First-principles data

Formula & Space group & Case & expt. & Method & Remark & Result \\
\hline
Li₆ZnO₄ & P4₂/nmc, no. 137 & +1% isotropic strain within the (001) plane & - & DFT (PBE) & - & frequency of the lowest Γ-point optical mode (negative values denote imaginary frequencies) 132.7 cm⁻¹ \\
Al4Te2SeS & P3m1 & at 1 GPa & - & PBE+D3(BJ) & - & frequency of the lowest Γ-point optical mode (negative values denote imaginary frequencies) 28.55 cm⁻¹ \\
CrZn3As2Cl2 & Cmm2 & - & - & MACE-MPA-0 (machine-learned potential) & - & frequency of the lowest Γ-point optical mode (negative values denote imaginary frequencies) 37.20 cm⁻¹ \\
SrGeCrNbO₆ & F4̄3m, no. 216 & - & - & MACE-MPA-0 (machine-learned potential) & - & frequency of the lowest Γ-point optical mode (negative values denote imaginary frequencies) -208.8 cm⁻¹ \\
Sr2RuGeO6 & I4/m & - & - & MACE-MPA-0 (machine-learned potential) & - & frequency of the lowest Γ-point optical mode (negative values denote imaginary frequencies) 27.56 cm⁻¹ \\
Ge₂ScSbTe₅ & Cm, no. 8 & - & - & PET-OMat-S (machine-learned potential) & - & frequency of the lowest Γ-point optical mode (negative values denote imaginary frequencies) -58.55 cm⁻¹ \\
MgI₂ & R3̄m, no. 166 & +3% isotropic strain within the (0001) plane & - & PET-OMat-S+D3(BJ) (machine-learned potential) & - & frequency of the lowest Γ-point optical mode (negative values denote imaginary frequencies) 62.13 cm⁻¹ \\
wurtzite BeO & P63mc & +2.4% biaxial strain in the (10-10) plane & - & DFT (PBEsol) & - & frequency of the lowest Γ-point optical mode (negative values denote imaginary frequencies) 314.2 cm⁻¹ \\
KNbO₃ & Pm3̄m, no. 221 & +1.5% isotropic strain within the (001) plane & unstrained KNbO3 (Amm2): refractive index = 2.2 (single crystal, at 633 nm); unstrained KNbO3 (Pm-3m): electronic permittivity = 4.69; unstrained KNbO3 (orthorhombic, Amm2): size of the birefringence = 0.1323 (single crystal, at 1064 nm) & DFT (PBEsol) & - & frequency of the lowest Γ-point optical mode (negative values denote imaginary frequencies) -268.7 cm⁻¹; orientationally averaged electronic relative permittivity ε_r,∞ 6.637; polarization-averaged long-wavelength refractive index 2.576; birefringence (n_e − n_o) -0.021 \\
InAlP₂ & P4̄m2, no. 115 & - & - & RPBE & - & frequency of the lowest Γ-point optical mode (negative values denote imaginary frequencies) 105.5 cm⁻¹ \\
LaHg₂ & P6/mmm, no. 191 & - & - & CHGNet 0.3.0 (machine-learned potential) & - & frequency of the lowest Γ-point optical mode (negative values denote imaginary frequencies) 13.91 cm⁻¹ \\
YScN2 & P4/mmm & - & - & PET-OMat-S (machine-learned potential) & - & frequency of the lowest Γ-point optical mode (negative values denote imaginary frequencies) -116.5 cm⁻¹ \\
Ca₂ZrSnO₆ & P4/mmm, no. 123 & - & - & rigid-ion Morse (force field) & - & frequency of the lowest Γ-point optical mode (negative values denote imaginary frequencies) -75.53 cm⁻¹ \\
ScTlGe & F4̄3m, no. 216 & - & - & DFT (PBE) & - & frequency of the lowest Γ-point optical mode (negative values denote imaginary frequencies) 91.57 cm⁻¹ \\
wurtzite CdSe & - & +0.75% isotropic strain within the (0001) plane & - & SevenNet-0+D3(BJ) (machine-learned potential) & - & frequency of the lowest Γ-point optical mode (negative values denote imaginary frequencies) 33.00 cm⁻¹ \\
MoW & Cmmm, no. 65 & - & - & DFT (r2SCAN) & - & frequency of the lowest Γ-point optical mode (negative values denote imaginary frequencies) 143.8 cm⁻¹ \\
Ta₄Ti₂N₃ & C2/m, no. 12 & - & - & MACE-MPA-0 (machine-learned potential) & - & frequency of the lowest Γ-point optical mode (negative values denote imaginary frequencies) 109.0 cm⁻¹ \\
CuGaSiO₄ & Cc, no. 9 & - & - & SevenNet-l3i5 (machine-learned potential) & doubtful: it relaxed to a cell whose proportions differ from the given one's by over 8% & frequency of the lowest Γ-point optical mode (negative values denote imaginary frequencies) 61.14 cm⁻¹ \\
HfO2 & P42/nmc & -3% biaxial strain in the (001) plane, other dimensions held & - & PET-OMAD-S (machine-learned potential) & - & frequency of the lowest Γ-point optical mode (negative values denote imaginary frequencies) 119.6 cm⁻¹ \\
Tl2CdGeTe4 & I-42m & +1% uniaxial strain along [001] & - & DFT (PBE) & - & frequency of the lowest Γ-point optical mode (negative values denote imaginary frequencies) 20.32 cm⁻¹ \\
TiTaO₄ & I4̄m2, no. 119 & - & - & CHGNet 0.3.0 (machine-learned potential) & - & frequency of the lowest Γ-point optical mode (negative values denote imaginary frequencies) 35.30 cm⁻¹ \\
Al₄PAs₂Sb & Cm, no. 8 & lattice fixed to that of Ga₄PAs₂Sb & - & PET-MAD-S 1.6+D3(BJ) (machine-learned potential) & - & frequency of the lowest Γ-point optical mode (negative values denote imaginary frequencies) 63.45 cm⁻¹ \\
TiMo₂ & I4/mmm, no. 139 & - & - & PET-OMat-S (machine-learned potential) & - & frequency of the lowest Γ-point optical mode (negative values denote imaginary frequencies) 203.9 cm⁻¹ \\
cubic perovskite LiNbO₃ & - & - & - & revPBE & - & frequency of the lowest Γ-point optical mode (negative values denote imaginary frequencies) -253.2 cm⁻¹ \\